| crystal | space group | case | functional | result | expt. |
|---|---|---|---|---|---|
| cesium barium arsenide CsBaAs | F-43m | - | r2SCAN | compression modulus 20 GPa | - |
| bismuth manganese rhodium selenide BiMnRhSe4 | Pnma | - | r²SCAN+rVV10 | volume per atom 21.7 Å^3/atom | - |
| nickel molybdenum nitride Ni3Mo8N12 | P-31m | double counting: fixed, bands: pbesol, kelvin: 600 | PBEsol+DMFT at 600 K with a fixed double counting | share of the density of states projected onto magnetic ions at the poorer gap edge in dynamical mean-field theory (0 if there is no gap or a wide band sets it) 0.00 % | - |
| GaTiAsO6 | P321 | - | r²SCAN+rVV10 | calculated E_gap 2.96 eV | - |
| Zr2Te3F2 | P-1 | - | r²SCAN+rVV10 | volume per atom 25.5 Å^3/atom | - |
| Mn4Rh3Pt | P4/mmm | - | r2SCAN | magnetic moment per atom 0.00 μ_B/atom | - |
| strontium gold sulfide SrAu4S3 | R-3c | - | r²SCAN+rVV10 | volume per atom 22.1 Å^3/atom | - |
| hafnium tin oxide HfSn2O6 | P21/c | - | r²SCAN+rVV10 | formation energy -2.56 eV atom⁻¹ | - |
| B1 indium antimonide | - | no spin | r²SCAN+rVV10 | volume per atom 27.7 Å^3/atom | InSb (F-43m): volume = 33.85 Å³/atom (diffraction) |
| lithium strontium osmium oxide LiSr3OsO6 | C2 | - | r2SCAN | compression modulus 77 GPa | - |
| iron tantalum telluride FeTa2Te6 | C2/m | - | r²SCAN+rVV10 | density 8.22 g cm⁻³; signed distance to the hull of all other phases (positive above) 77 meV atom⁻¹; crystal binding energy relative to isolated atoms 4.32 eV atom⁻¹; total density of states (TDOS) at EF 0.38 per eV per atom | - |
| GdIBr | P63mc | transition: either | HSE06 fit to orders, Monte Carlo | magnetic transition temperature from a fit to HSE06 energies of spin configurations 349 K | - |